Calculated properties

Crystal, Symmetry, System, Method, Result, measured
InAlAsSb, Pmm2, "(001) biaxial strain, ε = -0.5%", HSE06, calculated smallest direct gap 0.592 eV, -
GaYN2, Cm, -, LDA, formation energy -1.36 eV/atom, -
AgCu4Al5, C2/m, -, r2SCAN, density of states within about 0.2 eV of the Fermi level 0.206 states/eV per atom, -
NaNbO2, P-3m1, -, PBE, volume 11.8 Å³/atom, NaNbO2 (P63/mmc): volume = 11.01 Å³/atom (diffraction)
InGa3S4, P3m1, -, PBE+D3(BJ), formation energy -0.67 eV/atom, -
Ta6CN2, C2/m, "(001) biaxial strain, ε = +2.4%", r2SCAN, "density of states within about 0.2 eV of the Fermi level 0.414 states/eV per atom; energy relative to the unstrained cell 18.06 meV/atom; mean in-plane stress, positive in tension 8.652 GPa", -
Pb2SSe, R-3m, at 1 GPa, PBEsol, volume 26.5 Å³/atom, -
K2Mn2Sb2O7, P-3m1, -, PBE+U, largest spin moment on one atom 4.000 μB, -